We ran PET-OMat-S (machine-learned potential) on ScAg₂ [I4/mmm] and found that its minimum optical phonon frequency ω_min at the Γ point (imaginary modes negative) is 118.5 1/cm. When TiW [Cmmm] (+2.4% [010]/[100] shear strain) is calculated with PBEsol (remark: without LO-TO splitting), the ω_max(Γ) is 239 1/cm. When MnCo₃ [Pm3̄m] is calculated with PBEsol, the avg. Fermi velocity v_F is 2.705 10⁵ m/s and the largest local magnetic moment (spin contribution) is 2.165 Bohr magnetons. In experiments on Co0.75Mn0.25 (alloy, Fm-3m), the ordered moment is 0.6 μB (for Co, average moment). When K₃Cl₂I [P6̄m2] (pressure: 2 GPa) is calculated with PBE, the m_h* (harmonic average over directions) is 0.888 m_e. We ran PBE+D3(BJ) on CuInI4 [P-3m1] (-2.4% biaxial strain in the (0001) plane) and found that its strain component in the direction normal to (0001) is 2.318 %. We ran PBE on CdS [P6₃mc] and found that its m_h* (harmonic average over directions) is 0.307 m_e. As measured, CdS (phase not stated) has a hole mass of 0.8 m_e (weighted average). When MoGeSi [I4mm] is calculated with LDA, the mean density of states in a window of roughly ±0.2 eV centred on E_F is 0.153 states/eV per atom and the avg. Fermi velocity v_F is 4.197 10⁵ m/s. When InGa₂AlO₆ [R3] (-1% isotropic strain within the (0001) plane) is calculated with MACE-MPA-0 (machine-learned potential), the average volume per atom is 10.2 Å³ per atom.